Computed values

La2CuInSe3S2 [No. 36] by r2SCAN+rVV10 => volume 22.9 Å³/atom
zirconium tungsten carbide (ZrWC2) [No. 194] by DFT-r2SCAN => volume 11.4 Å³/atom
Rb4CaBr6 [R-3c] by r2SCAN+rVV10 => volume 36.5 Å³/atom
TlAlTi2O6 [C2/m] by r2SCAN+rVV10 => volume 13.0 Å³/atom
lithium lanthanum germanide (Li4La3Ge4) [No. 71] by DFT-r2SCAN => volume 21.5 Å³/atom; vs experiment: volume = 21.33 Å³/atom (200 K, diffraction)
S2O3F2 [No. 1] by r2SCAN+D4 => volume 15.0 Å³/atom
Y2CoAu intermetallic [No. 225] by DFT-PBE => volume 21.4 Å³/atom
calcium cerium yttrium oxide (Ca2CeYO5) [No. 63] by r2SCAN+U => volume 14.6 Å³/atom
ZrCCl8 [No. 2], no spin by r2SCAN+rVV10 => volume 26.4 Å³/atom
YPd2In [Fm-3m] by DFT-r2SCAN => volume 19.2 Å³/atom
calcium tantalum carbide (CaTa2C3) [No. 164] by DFT-r2SCAN => volume 12.5 Å³/atom
rubidium manganese chromium fluoride (RbMnCrF6) [No. 131] by DFT-PBE => volume 15.2 Å³/atom
Ca2Co3Fe2O10 [P1] by DFT-r2SCAN => volume 11.2 Å³/atom
U5As2S3 [No. 166] by DFT-r2SCAN => volume 23.2 Å³/atom
Ca2LuNi9 intermetallic [No. 166] by DFT-r2SCAN => volume 13.9 Å³/atom
LiMg2AlO4 [Fmmm] by DFT-r2SCAN => volume 8.6 Å³/atom